theta-alumina, (100) facet, 17.4 Å film | revPBE (remark: doubtful: it includes the strain energy of another functional's geometry) | surface formation energy: 0.46 J/m2; vs experimental value: Al2O3 (phase not stated): mean surface energy 0.9 J/m²
WZrSeTe$_3$ (P3m1), neutral Te monovacancy (V$_{\mathrm{Te}}$) (site 3 of 3), 24-atom cell | rev-vdW-DF2 | near-Fermi-level density of states (DOS, window half-width ≈ 0.4 eV): 0.512 states/eV per atom
rutile vanadium dioxide (P4$_2$/mnm), (100) facet, 11.3 Å film | LDA (remark: doubtful: it includes the strain energy of another functional's geometry) | surface formation energy: 1.14 J/m2
intermetallic ReRh, (110) surface slab, about 10 Å thick ({100} on the underlying cubic axes) | PW91 | workfunction: 4.93 eV
intermetallic Hf$_2$CoAuSn$_2$ (R3m) | LDA | computed width of the largest electronic gap close to E$_F$: 0.784 eV | computed energy of the lowest unoccupied state relative to the highest occupied state: 0.784 eV
ordered MgS$_{0.875}$Se$_{0.125}$ (P3m1) | PBE | computed width of the largest electronic gap close to E$_F$: 2.614 eV | computed energy of the lowest unoccupied state relative to the highest occupied state: 2.614 eV
InGaPAs (Cm), (010) facet, 8.1 Å film | PET-MAD-S 1.6 (machine-learned potential) | surface formation energy: 0.65 J/m2
ordered Ta$_{0.5}$Nb$_{0.5}$P (Cm), neutral Nb monovacancy (V$_{\mathrm{Nb}}$) (site 2 of 3), 36-atom cell | PBEsol | average outward relaxation of the first-neighbor shell around the defect: -0.055 Å | maximum host-atom displacement Δr$_{max}$: 0.093 Å
demicheleite-(I) (bismuth sulfoiodide), (010) facet, 8.3 Å film | PBE | E$_{vac}$ − E$_{VBM}$: 5.73 eV; vs experimental value: BiSI (Pnma): ionisation energy 6.1 eV (approximate; BiOI contamination observed on sample surface)
lanthanum orthoantimonate (Pbcn), (010) facet, 19.4 Å film | r2SCAN | E$_{vac}$ − E$_{VBM}$: 5.47 eV
α-quartz germanium dioxide, (0001) facet, 9.5 Å film | PBE | E$_{vac}$ − E$_{VBM}$: 8.29 eV
zirconium tantalum telluride (ZrTaTe$_4$) (P$\bar{3}$m1), substitutional Br impurity at the Te site (Br$_{\mathrm{Te}}$) (next to 3 Zr), 25% Br | r2SCAN | near-Fermi-level density of states (DOS, window half-width ≈ 0.4 eV): 0.513 states/eV per atom
CoNiGeSi (Pmn2$_1$), (010) facet, 10.5 Å film | PBE (remark: doubtful: it includes the strain energy of another functional's geometry) | surface formation energy: 1.99 J/m2
ordered AlAs$_{0.5}$Sb$_{0.5}$ (R3m), substitutional Sn impurity at the Al site (Sn$_{\mathrm{Al}}$) (next to 3 As and 1 Sb), 1 in 16 | PET-OMat-S (machine-learned potential) | ΔE$_{sub}$: 0.94 eV
chalcopyrite silver gallium sulfide | GW (G₀W₀@PBEsol) | computed band gap: 1.78 eV; vs experimental value: band gap 2.7 eV
GaAl$_2$As$_2$P (P3m1), (11$\bar{2}$0) facet, 4.0 Å film | PBEsol+D3(BJ) (remark: doubtful: it includes the strain energy of another functional's geometry) | surface formation energy: 0.91 J/m2
ZrSc3InGa (P3m1) | MACE-MPA-0 (machine-learned potential) | formation energy per atom: -0.39 eV per atom
α-germanium monosulfide, 2D sheet, 5 layers | PBE+rVV10L | E$_{vac}$ − E$_{VBM}$: 4.88 eV; vs experimental value: GeS (orthorhombic layered, Pnma): ionisation energy 5.74 eV (XPS)
HfSi$_5$N$_8$ (I$\bar{4}$), neutral N monovacancy (V$_{\mathrm{N}}$) (next to 3 Si), 28-atom cell | revTPSS | computed width of the largest electronic gap close to E$_F$: 1.141 eV | computed energy of the lowest unoccupied state relative to the highest occupied state: 0.369 eV
ZrNb$_2$CN$_2$ (C2/m) | r2SCAN | lattice constant a: 5.533 Å | b: 9.500 Å | cell length c: 3.202 Å | density: 7.669 g cm⁻³ | average nearest-neighbour interatomic distance: 2.212 Å | mean Zr–neighbor distance (6 nearest neighbors): 2.271 Å
B2AlSb3 (Cm) | PBEsol | lattice constant a: 6.813 Å | b: 11.77 Å | cell length c: 3.872 Å
B1 cesium chloride | PBEsol0 | computed width of the largest electronic gap close to E$_F$: 6.923 eV | computed energy of the lowest unoccupied state relative to the highest occupied state: 6.923 eV; vs experimental value: CsCl (CsCl type, Pm-3m): band gap 8.3 eV (mostly low-temperature values)
intermetallic Th$_8$Cd$_3$Cu (P422) | r2SCAN | density: 10.89 g cm⁻³ | average nearest-neighbour interatomic distance: 3.083 Å | mean Cu–neighbor distance (10 nearest neighbors): 3.139 Å | mean Cd–neighbor distance (10 nearest neighbors): 3.199 Å
intermetallic Au$_3$Bi (Pmmn), (001) facet, 12.3 Å film | PBE | average nearest-neighbour interatomic distance: 2.896 Å | extent of the slab's atomic coordinates along the surface normal: 10.46 Å | closest atom–atom distance: 2.836 Å
TiTaW2 (Cmm2) | PBE | bulk elastic modulus: 212 GPa
Ga$_2$NP (P3m1), (11$\bar{2}$0) facet, 5.3 Å film | vdW-DF2 | E$_{vac}$ − E$_{VBM}$: 5.62 eV
ordered PbS$_{0.5}$Se$_{0.5}$ (R$\bar{3}$m), (10$\bar{1}$0) facet, 3.7 Å film | PBEsol | electron affinity χ: 3.82 eV
GeSiN$_2$O (P2$_1$), neutral Si monovacancy (V$_{\mathrm{Si}}$), 30-atom cell | PBEsol | average outward relaxation of the first-neighbor shell around the defect: 0.016 Å | maximum host-atom displacement Δr$_{max}$: 0.361 Å
diniobium carbide, (10$\bar{1}$0) surface slab, about 8 Å thick, with Ti for the outermost Nb | LDA (remark: doubtful) | workfunction: 2.56 eV
lithium silver fluoride (LiAgF$_4$) (P2$_1$/c), (001) facet, 12.1 Å film | r2SCAN | E$_{vac}$ − E$_{VBM}$: 8.89 eV
PdSeS (P2$_1$/c), (001) facet, 5.8 Å film | PBE (remark: doubtful: it includes the strain energy of another functional's geometry) | surface formation energy: 0.31 J/m2
L12 YIn$_3$, neutral In monovacancy (V$_{\mathrm{In}}$), 32-atom cell, In-rich | r2SCAN (remark: doubtful: it includes the strain energy of another functional's geometry) | defect formation enthalpy ΔH$_f$: 0.81 eV